Computed values

Q: What does PET-OMat-S (machine-learned potential) give for RbNaCuBr4 (I-4m2)?
A: The volume is 38 Å³/atom.

Task: estimate the PET-OMat-S (machine-learned potential) result for NbTa$_{5}$N$_{6}$ (#8) (-3% [010] uniaxial strain).
Answer: volume 11 Å³/atom

Q: What does GGA-PBE give for P$_{2}$OTe$_{2}$ (#129)?
A: The volume is 21 Å³/atom.

Task: estimate the PET-MAD-S 1.6 (machine-learned potential) result for PbAlIn$_{2}$Sr$_{2}$ (#156) (+3.6% [1$\bar{1}$00] uniaxial strain).
Answer: volume 30 Å³/atom

Q: What does r2SCAN+D3(BJ) give for MoWS$_{4}$ (#187)?
A: The volume is 18 Å³/atom.

Q: What does GGA-PBEsol give for Al$_{8}$NiCuMo$_{2}$ (#123)?
A: The volume is 17 Å³/atom.

Task: estimate the GGA-PBE result for Zn$_{3}$Sn$_{3}$As$_{4}$ (#111) (P = 0.5 GPa).
Answer: volume 26 Å³/atom

Q: What does GGA-PBEsol give for BeSO4 (I-4)?
A: The volume is 12 Å³/atom.
In experiments on it, the volume is 11.59 Å³/atom (diffraction).

Q: What does GGA-PBEsol give for Al$_{5}$Ag$_{3}$ (#38)?
A: The volume is 16 Å³/atom.

Task: estimate the PET-OMat-S (machine-learned potential) result for Nb$_{2}$ZrHfO$_{8}$ (#25).
Answer: volume 11 Å³/atom

Task: estimate the GFN1-xTB (tight binding) result for Rh (rhodium metal) (#225) (P = 9 GPa).
Answer: volume 14 Å³/atom
In the lab, Rh (Fm-3m) at ambient pressure shows a volume of 13.75 Å³/atom (diffraction).

Q: What does CHGNet 0.3.0 (machine-learned potential) give for NbZr$_{2}$AlO$_{8}$ (#82) (-1% [001] uniaxial strain)?
A: The volume is 11 Å³/atom.